HfMo2N4Zr in P3m1, No. 156 | LDA | density of states within about 0.2 eV of the Fermi level 0.467 states/eV per atom
Sc4SbTe4 in I4/m, on the lattice of Sc4AsTe4 | r2SCAN | density of states within about 0.2 eV of the Fermi level 0.324 states/eV per atom
NbS in P-6m2, No. 187, uniaxially strained by +1.5% along [1-100] | SCAN+rVV10 | volume 15.5 Å³/atom [experiment: unstrained NbS (P-6m2): volume = 15.55 Å³/atom (diffraction)]
Au4CuGa2Zn in P4/mmm, No. 123 | PBEsol | volume 15.6 Å³/atom